1. SrCaMnSe₃ (Cmcm), substitutional Cl impurity at the Se site (ClSe) (6-fold site), 1 out of 18: HSE06 (remark: not the ground state) calculated maximum gap around the Fermi energy 2.025 eV, net spin magnetization integrated over the cell 29 Bohr magnetons, largest single-site spin moment (m_max) 4.380 Bohr magnetons
2. tetragonal Pb₃O₄, substitutional Si impurity at the Pb site (SiPb) (6-fold site), 1 out of 12: HSE06 calculated maximum gap around the Fermi energy 1.954 eV, calculated energy of the lowest unoccupied state relative to the highest occupied state 1.954 eV [lab value: Pb3O4 (P42/mbc): band gap 2.1 eV (n-type)]
3. LuSeO₃Cl (Pnma): mBJ calculated maximum gap around the Fermi energy 5.898 eV, calculated energy of the lowest unoccupied state relative to the highest occupied state 5.898 eV
4. SnCl₂ (C2/m), neutral vacancy on the Cl sublattice (VCl) (site 1 of 3), calculated in a cell of 27 atoms: rVV10 calculated maximum gap around the Fermi energy 1.147 eV, calculated energy of the lowest unoccupied state relative to the highest occupied state 0.000 eV [lab value: undoped SnCl2 (Pnma): band gap 3.9 eV]
5. Cu₂CdSiS₂Se₂ (Fmm2): HISS calculated maximum gap around the Fermi energy 2.467 eV, calculated energy of the lowest unoccupied state relative to the highest occupied state 2.467 eV
6. SnGe2SiSe8 (P-4): DD-r²SCANH calculated maximum gap around the Fermi energy 3.077 eV, calculated energy of the lowest unoccupied state relative to the highest occupied state 3.077 eV
7. sillimanite (Al₂SiO₅), substitutional Au impurity at the Al site (AuAl) (4-fold site), 1 out of 8: HSE06 calculated maximum gap around the Fermi energy 3.973 eV, calculated energy of the lowest unoccupied state relative to the highest occupied state 1.683 eV [lab value: undoped Al2SiO5 (Pnma): band gap 9.1 eV (single crystal, XPS valence edge plus core-level electron energy loss onset)]
8. SiSSe (Cmmm): HSE06+D3(BJ) calculated maximum gap around the Fermi energy 3.080 eV, calculated energy of the lowest unoccupied state relative to the highest occupied state 3.080 eV
9. CsCdCl2Br (P4/mmm): DD-RSH-CAM calculated maximum gap around the Fermi energy 4.193 eV, calculated energy of the lowest unoccupied state relative to the highest occupied state 4.193 eV
10. ordered Ga₀.₂Al₀.₈P₀.₂As₀.₈ (Cm), substitutional Se impurity at the As site (SeAs) (next to 3 Al and 1 Ga), 1 out of 20: HSE06 calculated maximum gap around the Fermi energy 2.054 eV, calculated energy of the lowest unoccupied state relative to the highest occupied state 0.000 eV
11. Cd2Zn5S5Se2 (R3m): HSE06 calculated maximum gap around the Fermi energy 2.435 eV, calculated energy of the lowest unoccupied state relative to the highest occupied state 2.435 eV
12. Ag₂BiO₃ (Pnn2): HSE06 (remark: doubtful) calculated maximum gap around the Fermi energy 1.823 eV [lab value: optical gap 1.25 eV (roughly, at an unstated temperature, by spectroscopic ellipsometry, on a polycrystal)]
13. Ba₂MgP₂ (Cmc2₁), neutral vacancy on the Ba sublattice (VBa) (9-fold site), calculated in a cell of 30 atoms: PBEsol (remark: doubtful: the moment doesn't fit the electron count, so bands are partly filled on this k-mesh) calculated maximum gap around the Fermi energy 1.052 eV, calculated energy of the lowest unoccupied state relative to the highest occupied state 0.000 eV
14. LiCa₂NSe (P4/mmm), substitutional Ge impurity at the N site (GeN), 1 out of 8: PBEsol calculated maximum gap around the Fermi energy 0.203 eV, calculated energy of the lowest unoccupied state relative to the highest occupied state 0.000 eV
15. Zn₃InAlSe₆ (R3): GW (G0W0@r²SCAN) calculated maximum gap around the Fermi energy 2.587 eV, calculated energy of the lowest unoccupied state relative to the highest occupied state 2.587 eV
16. CsCuZnSe₂ (Cmme): LDA calculated maximum gap around the Fermi energy 1.668 eV, calculated energy of the lowest unoccupied state relative to the highest occupied state 1.668 eV
17. Li₃RhH₄ (Cmcm), neutral vacancy on the H sublattice (VH) (site 2 of 2), calculated in a cell of 48 atoms: HSE06 calculated maximum gap around the Fermi energy 0.915 eV, calculated energy of the lowest unoccupied state relative to the highest occupied state 0.915 eV, net spin magnetization integrated over the cell 1 Bohr magnetons
18. Li₃H₃N₂ (Pm), substitutional S impurity at the N site (SN) (4-fold site), 1 out of 8: DD-r²SCANH (remark: doubtful: a hybrid seldom loses a moment, so this one has probably kept a false state from its start) calculated maximum gap around the Fermi energy 3.164 eV, calculated energy of the lowest unoccupied state relative to the highest occupied state 0.000 eV, net spin magnetization integrated over the cell 0.000 Bohr magnetons, largest single-site spin moment (m_max) 0.000 Bohr magnetons
19. wolframite-type ScTaO₄, substitutional Au impurity at the Sc site (AuSc), 1 out of 4: HSE06 calculated maximum gap around the Fermi energy 1.962 eV, calculated energy of the lowest unoccupied state relative to the highest occupied state 1.679 eV, net spin magnetization integrated over the cell 2 Bohr magnetons, largest single-site spin moment (m_max) 1.001 Bohr magnetons
20. ordered In₀.₅Al₀.₅S (Pnma): B3LYP calculated maximum gap around the Fermi energy 2.005 eV, calculated energy of the lowest unoccupied state relative to the highest occupied state 2.005 eV
21. ordered Sn₁.₅Ge₀.₅SiN₄ (R3m), substitutional As impurity at the N site (AsN) (next to 2 Si and 2 Sn), 1 out of 16: HSE06 calculated maximum gap around the Fermi energy 0.543 eV, calculated energy of the lowest unoccupied state relative to the highest occupied state 0.543 eV
22. Ag₄TeO₄S (P2₁3), substitutional Si impurity at the S site (SiS), 1 out of 4: HSE06 calculated maximum gap around the Fermi energy 1.249 eV, calculated energy of the lowest unoccupied state relative to the highest occupied state 0.000 eV
23. MgCdTe2 (Pmc21), Bi substituting for Mg, 1 in 8: HSE06 calculated maximum gap around the Fermi energy 1.026 eV, calculated energy of the lowest unoccupied state relative to the highest occupied state 0.922 eV, net spin magnetization integrated over the cell 1 Bohr magnetons, largest single-site spin moment (m_max) 0.431 Bohr magnetons
24. anti-bixbyite Mg₃N₂, substitutional Co impurity at the Mg site (CoMg), 1 out of 24: HSE06 calculated maximum gap around the Fermi energy 2.385 eV, calculated energy of the lowest unoccupied state relative to the highest occupied state 2.385 eV, net spin magnetization integrated over the cell 3 Bohr magnetons, largest single-site spin moment (m_max) 2.504 Bohr magnetons [lab value: undoped Mg3N2 (Ia-3): band gap 2.8 eV]
25. LaSb₅O₁₂ (R3̄m), substitutional Pb impurity at the Sb site (PbSb) (6-fold site), 1 out of 10: HSE06 calculated maximum gap around the Fermi energy 3.473 eV, calculated energy of the lowest unoccupied state relative to the highest occupied state 0.000 eV, net spin magnetization integrated over the cell 1 Bohr magnetons, largest single-site spin moment (m_max) 0.094 Bohr magnetons
26. ordered AlP₀.₂₅As₀.₂₅Sb₀.₅ (Amm2), substitutional Se impurity at the P site (SeP), 1 out of 4: mBJ calculated maximum gap around the Fermi energy 1.109 eV, calculated energy of the lowest unoccupied state relative to the highest occupied state 0.000 eV
27. Ba₃SiO₅ (I4/mcm): mBEEF calculated maximum gap around the Fermi energy 4.258 eV, calculated energy of the lowest unoccupied state relative to the highest occupied state 4.258 eV
28. KF (Pm3̄m): HSE06 calculated maximum gap around the Fermi energy 8.856 eV, calculated energy of the lowest unoccupied state relative to the highest occupied state 8.856 eV [lab value: KF (rocksalt, Fm-3m): band gap 10.9 eV (80 K, direct, Γ15(3/2)-Γ1 interband threshold, optical absorption)]
29. naquite (FeSi), substitutional Os impurity at the Fe site (OsFe), 1 out of 16: r2SCAN calculated maximum gap around the Fermi energy 0.258 eV, calculated energy of the lowest unoccupied state relative to the highest occupied state 0.258 eV [lab value: undoped FeSi (P213): band gap 0.06 eV (electrical transport)]
30. Mg₂GeO₄ (Imma), substitutional Ga impurity at the Ge site (GaGe), 1 out of 4: HISS calculated maximum gap around the Fermi energy 4.859 eV, calculated energy of the lowest unoccupied state relative to the highest occupied state 0.000 eV, net spin magnetization integrated over the cell 1 Bohr magnetons, largest single-site spin moment (m_max) 0.331 Bohr magnetons [lab value: Mg2GeO4 (spinel, Fd-3m): optical gap 5.1 eV (film, spectroscopic ellipsometry)]
31. ordered GeS₀.₅Se₀.₅ (P3m1): r2SCAN calculated maximum gap around the Fermi energy 0.314 eV, calculated energy of the lowest unoccupied state relative to the highest occupied state 0.314 eV [lab value: GeS0.5Se0.5 (alloy, Pnma): band gap 1.28 eV (optical absorption)]
32. CaCoC2O6 (R-3): HSE06 calculated maximum gap around the Fermi energy 4.533 eV, calculated energy of the lowest unoccupied state relative to the highest occupied state 4.533 eV, largest single-site spin moment (m_max) 2.732 Bohr magnetons